Simulation summary

According to DFT (PBEsol), NiCu$_2$ [Fm-3m, #225] has a ρ$_{calc}$ of 7.817 g/cm³, an average nearest-neighbor distance of 2.340 Å, a lattice parameter a of 5.405 Å and a mean distance d$_{avg}$ of the 4 nearest atoms from the Cu site of 2.340 Å. At the DFT (PBE) level, RuFeSi$_4$ [R-3m, #166] shows a ρ$_{calc}$ of 5.312 g/cm³, an average nearest-neighbor distance of 2.339 Å, a lattice parameter a of 3.715 Å, a length of lattice vector c of 21.13 Å and a mean distance d$_{avg}$ of the 8 nearest atoms from the Fe site of 2.327 Å. When CrSi2 (hexagonal, P6222) is measured, the density is 5 g/cm³ (theoretical density). According to DFT (PBE), CrSi$_2$ [I4/mmm, #139] has a ρ$_{calc}$ of 5.029 g/cm³, an average nearest-neighbor distance of 2.470 Å, a lattice parameter a of 3.080 Å, a length of lattice vector c of 7.528 Å and a smallest separation between any chromium atom and another atom of 2.500 Å. At the PBE+D3(BJ) level, TaSnMo$_2$Se$_8$ [P-6m2, #187] shows a ρ$_{calc}$ of 7.265 g/cm³, an average nearest-neighbor distance of 2.607 Å, a lattice parameter a of 3.397 Å, a length of lattice vector c of 25.68 Å and a mean distance d$_{avg}$ of the 6 nearest atoms from the Sn site of 2.732 Å. According to DFT (PBEsol), SnGeSi$_2$S$_8$ [Pmmm, #47] has a ρ$_{calc}$ of 3.625 g/cm³, an average nearest-neighbor distance of 2.324 Å, a lattice parameter a of 3.487 Å, a lattice constant b of 8.062 Å, a length of lattice vector c of 8.212 Å and a mean radius of the first coordination shell around the sulfur site of 2.438 Å. In the lab, unstrained KNbO3 (cubic perovskite, Pm-3m) shows a density of 4.634 g/cm³ (calculated from crystal structure). According to DFT (PBEsol), cubic KNbO$_3$ (+2% equibiaxial strain in (001)) has a ρ$_{calc}$ of 4.568 g/cm³, an average nearest-neighbor distance of 2.172 Å, a minimum first-shell coordination distance d$_{min}$ of K of 2.837 Å, a distance from potassium to the furthest atom in its first coordination sphere of 2.875 Å and a strain component in the direction normal to (001) of -0.698 %. When Cs2Se (phase not stated) is measured, the density is 4.39 g/cm³ (pycnometric). At the DFT (PBE) level, Cs$_2$Se [P6$_3$/mmc, #194] shows a ρ$_{calc}$ of 4.385 g/cm³, an average nearest-neighbor distance of 3.684 Å, a lattice parameter a of 6.059 Å, a length of lattice vector c of 8.215 Å and a mean distance d$_{avg}$ of the 3 nearest atoms from the Se site of 3.498 Å. At the DFT (PBEsol) level, Au$_3$CuSi$_4$ [P2/m, #10] shows a ρ$_{calc}$ of 9.448 g/cm³, an average nearest-neighbor distance of 2.479 Å, a lattice constant b of 3.859 Å, a length of lattice vector c of 6.575 Å, a conventional unit cell angle β of 93.20 deg and a mean distance d$_{avg}$ of the 6 nearest atoms from the Si site of 2.580 Å. At the DFT (PBEsol) level, Hf$_2$ZrSiO$_8$ [I-42m, #121] shows a ρ$_{calc}$ of 7.989 g/cm³, an average nearest-neighbor distance of 1.880 Å, a lattice parameter a of 4.925 Å, a length of lattice vector c of 10.36 Å and a mean distance d$_{avg}$ of the 4 nearest atoms from the Si site of 1.672 Å. According to DFT (PBEsol), CoMnCS [Pmn2$_1$, #31] has a ρ$_{calc}$ of 6.199 g/cm³, an average nearest-neighbor distance of 1.979 Å, a lattice parameter a of 3.042 Å, a lattice constant b of 6.338 Å, a length of lattice vector c of 4.389 Å and a mean distance d$_{avg}$ of the 7 nearest atoms from the S site of 2.442 Å. According to DFT-LDA, ordered Ga$_{0.4}$Al$_{0.6}$As [R3m, #160] has a ρ$_{calc}$ of 4.424 g/cm³, an average nearest-neighbor distance of 2.436 Å, a lattice parameter a of 3.983 Å, a length of lattice vector c of 48.77 Å and a mean distance d$_{avg}$ of the 4 nearest atoms from the Ga site of 2.435 Å. Experimentally, NaSnN (P63mc) has a = 3.331, c = 10.892 Å (220 K, diffraction). At the DFT (PBEsol) level, NaSnN [P6$_3$mc, #186] shows a ρ$_{calc}$ of 4.974 g/cm³, an average nearest-neighbor distance of 2.295 Å, a lattice parameter a of 3.321 Å, a length of lattice vector c of 10.88 Å and a mean distance d$_{avg}$ of the 3 nearest atoms from the N site of 2.199 Å. At the DFT (PBEsol) level, Pb$_2$OS [R-3m, #166] shows a ρ$_{calc}$ of 9.112 g/cm³, an average nearest-neighbor distance of 2.701 Å, a lattice parameter a of 3.899 Å, a length of lattice vector c of 19.20 Å and a mean distance d$_{avg}$ of the 6 nearest atoms from the Pb site of 2.769 Å. According to PBE+D3(BJ), MoTaS$_2$Se$_2$ [P-6m2, #187] has a ρ$_{calc}$ of 7.183 g/cm³, an average nearest-neighbor distance of 2.500 Å, a lattice parameter a of 3.285 Å, a length of lattice vector c of 12.35 Å and a mean distance d$_{avg}$ of the 6 nearest atoms from the Ta site of 2.569 Å. At the DFT (PBE) level, ordered Mg$_{0.25}$Zn$_{0.75}$O [P3m1, #156] shows a ρ$_{calc}$ of 4.802 g/cm³, an average nearest-neighbor distance of 1.997 Å, a lattice parameter a of 3.288 Å, a length of lattice vector c of 10.50 Å and a mean distance d$_{avg}$ of the 4 nearest atoms from the Zn site of 2.003 Å. Experiment gives Sr2In2O5 (Ima2) a = 15.84, b = 6.049, c = 5.81 Å (diffraction, on the paper's own axes). According to DFT (PBEsol), brownmillerite Sr$_2$In$_2$O$_5$ [Ima2, #46] has a ρ$_{calc}$ of 5.801 g/cm³, an average nearest-neighbor distance of 2.159 Å, a lattice parameter a of 15.71 Å, a lattice constant b of 6.063 Å, a length of lattice vector c of 5.829 Å and a mean distance d$_{avg}$ of the 7 nearest atoms from the Sr site of 2.630 Å. At the DFT (PBE) level, BAlAsSb [R3m, #160] shows a ρ$_{calc}$ of 4.596 g/cm³, an average nearest-neighbor distance of 2.250 Å, a lattice parameter a of 3.883 Å, a length of lattice vector c of 19.46 Å and a mean distance d$_{avg}$ of the 4 nearest atoms from the B site of 2.299 Å. At the DFT (PBE) level, La2FeScO6 [R-3] shows a ρ$_{calc}$ of 6.277 g/cm³, an average nearest-neighbor distance of 2.079 Å, a lattice parameter a of 5.689 Å, a length of lattice vector c of 13.44 Å and a mean distance d$_{avg}$ of the 6 nearest atoms from the Sc site of 2.087 Å. At the DFT (PBEsol) level, SrPbTi$_2$O$_6$ [I-42m, #121] shows a ρ$_{calc}$ of 6.769 g/cm³, an average nearest-neighbor distance of 2.097 Å, a lattice parameter a of 5.518 Å, a length of lattice vector c of 7.840 Å and a mean distance d$_{avg}$ of the 8 nearest atoms from the Pb site of 2.708 Å. At the rev-vdW-DF2 level, CuGeO$_2$ [P4/nmm, #129] shows a ρ$_{calc}$ of 5.206 g/cm³, an average nearest-neighbor distance of 1.967 Å, a lattice parameter a of 3.742 Å, a length of lattice vector c of 7.661 Å and a mean distance d$_{avg}$ of the 4 nearest atoms from the Cu site of 1.914 Å. According to DFT (PBEsol), TiPdZn$_2$ [Fm-3m, #225] (+0.8% strain applied along the [110] axis) has a ρ$_{calc}$ of 8.384 g/cm³, an average nearest-neighbor distance of 2.633 Å, a minimum first-shell coordination distance d$_{min}$ of Zn of 2.633 Å, a distance from zinc to the furthest atom in its first coordination sphere of 2.641 Å and an average transverse strain of -0.282 %. At the DFT (PBE) level, Sr$_3$SnTi$_2$O$_9$ [P4/mmm, #123] shows a ρ$_{calc}$ of 5.389 g/cm³, an average nearest-neighbor distance of 2.137 Å, a lattice parameter a of 4.001 Å, a length of lattice vector c of 11.96 Å and a mean distance d$_{avg}$ of the 12 nearest atoms from the Sr site of 2.826 Å. At the DFT-LDA level, ordered AlP$_{0.75}$As$_{0.25}$ [Pmm2, #25] shows a ρ$_{calc}$ of 2.764 g/cm³, an average nearest-neighbor distance of 2.367 Å, a lattice parameter a of 3.885 Å, a lattice constant b of 7.769 Å, a length of lattice vector c of 5.490 Å and a mean distance d$_{avg}$ of the 4 nearest atoms from the Al site of 2.379 Å. At the DFT (PBEsol) level, Ni$_5$Co$_4$Pd [P4/m, #83] shows a ρ$_{calc}$ of 9.619 g/cm³, an average nearest-neighbor distance of 2.405 Å, a lattice parameter a of 6.573 Å, a length of lattice vector c of 2.539 Å and a mean radius of the first coordination shell around the nickel site of 2.589 Å.